First-principles data

| Crystal | Symmetry | System | Method | Average volume per atom [Å^3/atom] | experiment |
|---|---|---|---|---|---|
| Ag4NiPdSn2 | Pm | - | DFT-PBEsol | 16.7 | - |
| Ba2LaO6Ta | P4/mmm | - | MACE-MPA-0 (machine-learned potential) | 17.1 | - |
| CuAu-ordered GaAlAs2 | P-4m2 | - | r²SCAN+rVV10 | 22.7 | - |
| ordered Sn0.5Ge0.5 | R-3m | (0001) in-plane biaxial strain of +1% | PET-MAD-S 1.6 (machine-learned potential) | 29.8 | - |
| TiP-type PZr | - | - | PET-OMat-S (machine-learned potential) | 18.7 | PZr (Fm-3m): volume = 18.30 Å³/atom (diffraction) |
| otavite (CCdO3) | R-3c | (10-10) in-plane biaxial strain of +1.5% | DFT-r2SCAN | 11.8 | unstrained CCdO3 (R-3c): volume = 11.39 Å³/atom (diffraction) |
| AlLa2O6Sc | P4/mmm | at p = 3 GPa | DFT-PBEsol | 11.7 | - |
| AgCuGeTe3 | Cm | - | SevenNet-l3i5 (machine-learned potential) | 29.9 | - |